Calculated properties

crystal	space group	system	theory	remark	result	observed
Y2ScAlO6	R3, #146	-	PBE	-	calculated widest band gap in the vicinity of the Fermi level 4.717 eV; calculated HOMO-LUMO energy gap ΔEHL 4.717 eV	-
niobium tetratelluride (NbTe4)	P4/mcc, #124	-	HSEsol	-	calculated energy band gap 0.00 eV	band gap 0 eV (metallic, no gap)
antifluorite dilithium sulfide (111)	Fm-3m, #225	film 9.9 angstroms in thickness	PBEsol	doubtful	average nearest-neighbor distance 2.440 Å; film thickness measured between the outermost atomic centers 7.952 Å; minimum distance between any two atoms 2.416 Å	-
CsKSnCl6	F-43m	(110) surface, 14.9 Å film	PBE0@PBE	-	calculated energy band gap 4.76 eV	-
CdHgS2 (100)	Pca21, #29	film 10.8 angstroms in thickness	PBEsol	-	surface energy per unit area 0.28 J/m^2	-
ε-tantalum(III) nitride	P-62m, #189	substitutional niobium impurity at the tantalum site (3-fold site), 1/18 substitution	PBEsol	-	a-axis length 5.185 Å; c lattice constant 2.897 Å; average of the 3 shortest interatomic distances from the doping site 2.046 Å; relative change in volume per atom -0.018 %	-
ZrWS3Se	P3m1, #156	neutral missing tungsten atom, 24-atom supercell	GFN1-xTB (tight binding)	doubtful: it relaxed to a cell whose proportions differ from the given one's by over 8%	density of states within about 0.4 eV of the Fermi energy 0.508 states/eV per atom	-
B2NAs (010)	C2/m, #12	film 6.5 angstroms in thickness	PBE	-	IP 5.03 eV	-
Cd3SSeTe	P3m1, #156	neutral missing cadmium atom (next to 1 S and 3 Te), relative to the pure elements, supercell of 24 atoms	PBE	-	energy of formation 2.29 eV	-
TiFeO3	R3c	-	PBE	-	largest single-site spin moment (m_max) 3.429 μB	TiFeO3 (ilmenite, R-3): ordered moment 4 μB (for Fe)
ε-molybdic anhydride	-	substitutional phosphorus impurity at the oxygen site (site 2 of 3), 1/24 substitution	HSE06	doubtful	calculated widest band gap in the vicinity of the Fermi level 0.643 eV; net spin magnetic moment per cell 0.500 μB; largest single-site spin moment (m_max) 0.134 μB	undoped MoO3 (Pnma): band gap 2.9 eV (crystalline)
Ru2Pt (001)	Immm, #71	film 12.4 angstroms in thickness	LDA	doubtful: it includes the strain energy of another functional's geometry	surface energy per unit area 3.85 J/m^2	-
SnGeSeTe	R3m, #160	-	HSE06@PBE	-	calculated Eg^dir 0.271 eV	-
C54-titanium disilicide (001)	-	film 10.6 angstroms in thickness	PBEsol	-	density of states within about 0.2 eV of the Fermi energy 0.562 states/eV per atom	-
IrRh2Co9	P-62m, #189	-	RPBE	-	net spin moment 1.43 Bohr magnetons per atom	-
Nb5Se4	I4/m	neutral Nb vacancy (7-fold site), 27-atom cell	PBEsol	-	average outward movement of the atoms coordinating the defect site -0.075 Å; maximum displacement of a host atom from its unrelaxed position 0.146 Å	-
dipotassium peroxide (KO)	P-62m, #189	substitutional chlorine impurity at the oxygen site (site 1 of 2), 1/18 substitution	PBE	-	net spin magnetic moment per cell 1 μB; largest single-site spin moment (m_max) 0.147 μB	-
TaNbW2As8	Cm	-	PBEsol	-	V/N 17.2 Å³/atom	-
Ge2Sb2S5	Cm, #8	-	r2SCAN	-	crystallographic density Dx 4.221 g/cc; average nearest-neighbor distance 2.484 Å; a-axis length 12.28 Å; unit-cell edge length b 5.477 Å; c lattice constant 8.613 Å; β angle of the conventional unit cell 131.8 degrees	-
B4N3P	Cm	-	PBEsol	-	hole effective mass (harmonic mean over directions) 0.317 m0	-
WTiC2 (11-20)	R-3m, #166	film 7.6 angstroms in thickness	PBEsol	-	density of states within about 0.2 eV of the Fermi energy 0.510 states/eV per atom	-
WMoRu6	P-6m2	neutral N interstitial, 24-atom cell, from the pure elements	r2SCAN	doubtful: it includes the strain energy of another functional's geometry	energy of formation 0.15 eV	-
actinium (Ac)	-	film, in (110) orientation,, roughly 10 angstroms thick	r2SCAN	-	workfunction 2.73 eV	-
Tl2CdSnTe4 (100)	I-42m, #121	film 8.7 angstroms in thickness	PBE0@PBE	-	conduction band minimum below the vacuum level 3.96 eV	-
ZrTaSi2	R-3m	Ti substituting for Zr, 1 in 7	r2SCAN	-	density of states within about 0.4 eV of the Fermi energy 0.486 states/eV per atom	-
W2S3Se	P2/m, #10	2D sheet, number of layers: 2	HSE06	-	conduction band minimum below the vacuum level 3.96 eV	-
LiAgS	I4/mmm	-	SevenNet-0 (machine-learned potential)	-	Hill-averaged shear modulus GH 7.25 GPa; Hill-averaged Young's modulus 20.18 GPa; elastic modulus C11 45.86 GPa; elastic modulus C12 40.58 GPa; elastic modulus C13 16.76 GPa; elastic modulus C33 44.20 GPa	-
Co3IrSi4	R3, #146	substitutional gallium impurity at the silicon site (next to 6 Co, 1 Ir and 6 Si), 1/16 substitution	MACE-MPA-0 (machine-learned potential)	-	substitution energy E_sub 0.52 eV	-
Ca2SbCl (11-20)	P3m1, #156	film 4.6 angstroms in thickness	HSE06@PBE	-	IP 4.49 eV	-
FePCl	Pmn21, #31	-	HSE06	-	calculated Eg^dir 2.222 eV	-
MgSnSTe (11-20)	R3m, #160	film 6.1 angstroms in thickness	PBE	-	conduction band minimum below the vacuum level 3.37 eV	-
D019 MoCo3	-	-	PBEsol	doubtful: it includes the strain energy of another functional's geometry	formation energy from the elements -0.09 eV/atom	formation enthalpy -21.2 kJ/mol (298 K, solid-electrolyte emf data)